formula  space group  case  measured  functional  theoretical least direct gap [eV]
silver tungsten oxide (Ag2WO4)  Pnn2, no. 34  on the r2SCAN structure  optical gap 3.22 eV (at an unstated temperature, on a commercial sample)  G0W0@r2SCAN, plus r2SCAN's shift by spin-orbit coupling  3.19